{"compound": "SrHgO2", "space_group": "R-3m", "method": "DFT (r2SCAN)", "average Bader volume per Sr atom [Å3]": 17.3, "average Bader volume per Hg atom [Å3]": 28.8, "average Bader volume per O atom [Å3]": 17.3}
{"compound": "tetragonal TiFe5Al4", "space_group": "P4/mmm, No. 123", "method": "DFT (r2SCAN)", "maximum spin moment within an atomic sphere [Bohr magnetons]": 2.29}
{"compound": "urea (CH4ON2)", "method": "r2SCAN+rVV10", "computed minimum vertical gap between the valence and conduction bands [eV]": 5.50, "experiment": "optical gap 6.18 eV (optical data)"}
{"compound": "C13H11Br2NO", "space_group": "P-1", "method": "r2SCAN+rVV10", "magnitude of e²qQ/h at the N site [MHz]": 1.06, "max. NQR freq. (N) [MHz]": 0.883}
{"compound": "orthorhombic CsNaPdAs2", "space_group": "Cmcm, No. 63", "method": "r2SCAN+rVV10 shifted to the HSE06 gap", "computed absorption threshold measured from the band-gap energy [eV]": 0.10, "direct absorption onset at α = 10 μm⁻¹ [eV]": 1.58, "direct-transition absorption coefficient α(589 nm) [per μm]": 41, "ideal solar cell efficiency for a 0.5 μm thick absorber with direct absorption only [%]": 30.0}
{"compound": "triclinic NH4ZnBr3", "space_group": "P1, No. 1", "method": "r2SCAN+rVV10 shifted to the HSE06 gap", "direct absorption onset at α = 1 μm⁻¹ [eV]": 4.88, "computed absorption threshold measured from the band-gap energy [eV]": 0.17, "direct absorption onset at α = 10 μm⁻¹ [eV]": 5.60, "direct-transition absorption coefficient α(589 nm) [per μm]": 0.00, "ideal solar cell efficiency for a 0.5 μm thick absorber with direct absorption only [%]": 0.0}
{"compound": "NaInGeTe4", "space_group": "I-4", "method": "r2SCAN+rVV10", "electron DOS effective mass [m₀]": 0.39, "NC (300 K) [cm^-3]": 6.2e+18, "E_CB2 − E_CB1 [eV]": 1.05, "hole effective mass mp* [m₀]": 1.2, "DOS effective mass m*_DOS (holes) [m₀]": 5.9, "effective DOS Nv (T = 300 K) [cm^-3]": 3.6e+20}
{"compound": "orthorhombic Ti3AuO", "space_group": "Cmcm, No. 63", "method": "DFT (r2SCAN)", "mean Bader charge on titanium atoms [e]": 1.23, "mean Bader charge on gold atoms [e]": -2.15, "mean Bader charge on oxygen atoms [e]": -1.53}
{"compound": "orthorhombic Zr3RuO", "space_group": "Cmcm, No. 63", "method": "DFT (r2SCAN)", "mean ε2 over 800–2500 nm (interband only, no Drude term)": 37}
{"compound": "rhombohedral MgCrTi(PO4)3", "space_group": "R3c, No. 161", "method": "hybrid DFT (HSE06)", "maximum magnitude of the atomic-sphere moment μ(Cr) [Bohr magnetons]": 2.41}
{"compound": "CdGaBO4", "space_group": "I-4", "method": "hybrid DFT (HSE06)", "computed minimum vertical gap between the valence and conduction bands [eV]": 4.61, "computed band gap in the presence of spin-orbit coupling [eV]": 4.28}
{"compound": "monoclinic ZnGaAlTe2Se2", "space_group": "C2, No. 5", "method": "r2SCAN+rVV10", "mean Bader charge on zinc atoms [e]": 0.70, "mean Bader charge on gallium atoms [e]": 0.88, "mean Bader charge on aluminum atoms [e]": 2.11, "mean Bader charge on tellurium atoms [e]": -0.80, "mean Bader charge on selenium atoms [e]": -1.04}
{"compound": "tetragonal Ni2RhPdSi2", "space_group": "P4mm, No. 99", "method": "DFT (r2SCAN)", "imaginary part of the interband dielectric function at 0.5 eV": 10, "imaginary part of the interband dielectric function at 0.75 eV": 14, "imaginary part of the interband dielectric function at 1 eV": 18, "imaginary part of the interband dielectric function at 1.25 eV": 16, "imaginary part of the interband dielectric function at 1.5 eV": 21, "imaginary part of the interband dielectric function at 2 eV": 22}
{"compound": "triclinic C5H16NO5P", "space_group": "P-1, No. 2", "method": "r2SCAN+rVV10", "K0 [GPa]": 16}
{"compound": "hexagonal (NH4)2MnF6", "space_group": "P63mc, No. 186", "method": "r2SCAN+U+rVV10", "net magnetization [μB/atom]": 0.2}
{"compound": "Ba2BiPuO6", "space_group": "C2/m", "method": "hybrid DFT (HSE06)", "computed minimum vertical gap between the valence and conduction bands [eV]": 2.41}
{"compound": "tetragonal BaSrSeF2", "space_group": "P4mm, No. 99", "method": "r2SCAN+rVV10", "effective mass of electrons in the (001) plane [m₀]": 0.51, "electron effective mass along the c axis [m₀]": 0.49}
{"compound": "FrBiO2", "space_group": "C2/c", "method": "r2SCAN+rVV10", "computed minimum vertical gap between the valence and conduction bands [eV]": 2.75, "computed band gap in the presence of spin-orbit coupling [eV]": 2.68, "computed SOC-corrected minimum direct gap [eV]": 2.68}
{"compound": "tetragonal Li2CuScO4", "space_group": "I-4m2, No. 119", "method": "DFT (r2SCAN)", "electron DOS effective mass [m₀]": 2.3, "NC (300 K) [cm^-3]": 8.6e+19, "energy distance to the next-lowest conduction band with the same spin orientation [eV]": 0.50, "hole effective mass mp* [m₀]": 0.78, "DOS effective mass m*_DOS (holes) [m₀]": 1.4, "effective DOS Nv (T = 300 K) [cm^-3]": 4.1e+19}
{"compound": "LiBiMgO4", "space_group": "Imma", "method": "DFT (r2SCAN)", "electron DOS effective mass [m₀]": 0.40, "NC (300 K) [cm^-3]": 6.3e+18, "E_CB2 − E_CB1 [eV]": 1.26, "hole effective mass mp* [m₀]": 4.3, "DOS effective mass m*_DOS (holes) [m₀]": 15, "effective DOS Nv (T = 300 K) [cm^-3]": 1.5e+21}
{"compound": "monoclinic Li2P3", "space_group": "C2/m, No. 12", "method": "DFT (r2SCAN)", "E above hull [meV per atom]": 8, "cohesive energy [eV per atom]": 3.18, "ρ [g/cm3]": 2.05}
{"compound": "orthorhombic Co2PdP", "space_group": "Cmcm, No. 63", "method": "DFT (r2SCAN)", "imaginary part of the interband dielectric function at 3 eV": 11, "imaginary part of the interband dielectric function at 5 eV": 8.1}
{"compound": "Cu6AuSi", "space_group": "P-6m2", "method": "DFT (r2SCAN)", "D(EF) with spin-orbit interaction [per eV per atom]": 0.28}
{"compound": "tetragonal Cu15Al4Ge", "space_group": "P4/mmm, No. 123", "method": "DFT (r2SCAN)", "cell volume per atom [Å³ per atom]": 12}